Computed values

Within r²SCAN-L, Na2AlGaSe4 (I-4) is found to have a volume of 25.9 Å³ per atom.
TiV2TaSi4 (Pmm2) was studied in PET-OMat-S (machine-learned potential), where its volume equals 14.4 Å³ per atom.
Within DFT (LDA), La2Ge2Se (R-3m) is found to have a volume of 24.5 Å³ per atom.
Sr6ZrO8 (Fm-3m) was studied in r²SCAN+D3(BJ), where its volume equals 17.2 Å³ per atom.
Ba3SrTa2S9 (P-3m1) was studied in DFT (PBEsol), where its volume equals 26.4 Å³ per atom.
In2GaP2Sb (I-4m2) (at 0.5 GPa) was studied in PET-OMat-S (machine-learned potential), where its volume equals 27.2 Å³ per atom.
Within WC, SrPdH6 (R-3m) (-1.5% uniaxial strain along [0001]) is found to have a volume of 9.7 Å³ per atom.
CsK2BiF6 (R3) was studied in GAM, where its volume equals 22.9 Å³ per atom.
ZnGa2Se4 (zinc gallium selenide) (P-42m) was studied in PET-OMAD-S+D3(BJ) (machine-learned potential), where its volume equals 22.4 Å³ per atom.
CrFeB8 (P2/m) was studied in PET-OMAD-S (machine-learned potential), where its volume equals 7.1 Å³ per atom.
Ge4PbC3 (P3m1) was studied in MACE-MPA-0 (machine-learned potential), where its volume equals 16.7 Å³ per atom.
Al2HfN (Immm) was studied in PET-OMat-S (machine-learned potential), where its volume equals 14.3 Å³ per atom.
TiP2S6 (R3) was studied in rVV10, where its volume equals 22.5 Å³ per atom. Experiment gives TiP2S6 (Fdd2) a volume of 24.13 Å³/atom (diffraction).
Within DFT (PBEsol), Ni2AuGa (P4/mmm) (+2.4% biaxial strain in the (001) plane) is found to have a volume of 13.0 Å³ per atom.
1T-hafnium disulfide (P-3m1) was studied in MACE-MPA-0+D3(BJ) (machine-learned potential), where its volume equals 21.6 Å³ per atom.
Within vdW-DF-cx, GaIBr (C2/m) is found to have a volume of 36.6 Å³ per atom.
Within DFT (LDA), Hf2N2S (Immm) is found to have a volume of 15.9 Å³ per atom.
Within MACE-MPA-0 (machine-learned potential), InSn (Fddd) (remark: doubtful: it relaxed to a cell whose proportions differ from the given one's by over 8%) is found to have a volume of 27.5 Å³ per atom.
GaAlNAs (P3m1) (at 3 GPa) was studied in DFT (r2SCAN), where its volume equals 16.1 Å³ per atom.
EuPdZnAl2 (Fmm2) was studied in SevenNet-l3i5 (machine-learned potential), where its volume equals 20.0 Å³ per atom.
Within DFT (r2SCAN), ScZrRhCu (F-43m) (+1.5% biaxial strain in the (001) plane) is found to have a volume of 17.4 Å³ per atom.
Within DFT (r2SCAN), Y2MnCo2 (Immm) (remark: doubtful) is found to have a volume of 18.8 Å³ per atom.
vacancy-ordered double perovskite cesium hafnium iodide was studied in PET-MAD-S 1.6 (machine-learned potential), where its volume equals 44.7 Å³ per atom. Experimentally, Cs2HfI6 (Fm-3m) has a volume of 43.46 Å³/atom (diffraction).
In2AlGaP3As (Cm) (+1% biaxial strain in the (010) plane) was studied in MACE-MPA-0+D3(BJ) (machine-learned potential), where its volume equals 23.9 Å³ per atom.
SrCaPt2Ga (Imm2) was studied in PET-MAD-S 1.6 (machine-learned potential), where its volume equals 22.5 Å³ per atom.
Ga4B2N4AsP (Cm) was studied in DFT (r2SCAN), where its volume equals 11.9 Å³ per atom.
Within MACE-MPA-0 (machine-learned potential), Na2AgAuTe2 (P-6m2) is found to have a volume of 27.6 Å³ per atom.
YPd6Ga (P4/mmm) was studied in DFT (PBEsol), where its volume equals 15.6 Å³ per atom.
Within PET-MAD-S 1.6 (machine-learned potential), L12 Pt3Ti is found to have a volume of 15.0 Å³ per atom. Experimentally, Pt3Ti (Pm-3m) has a volume of 14.80 Å³/atom (diffraction).
stannite-type CuMn2InSe4 (I-42m) (-0.75% biaxial strain in the (001) plane) was studied in DFT (PBEsol), where its volume equals 23.3 Å³ per atom.
Gd3ScO (Pm-3m) was studied in DFT (r2SCAN) (remark: not the ground state), where its volume equals 24.5 Å³ per atom.
CaCu4P2 (R-3m) was studied in hybrid DFT (HSE06), where its volume equals 15.1 Å³ per atom.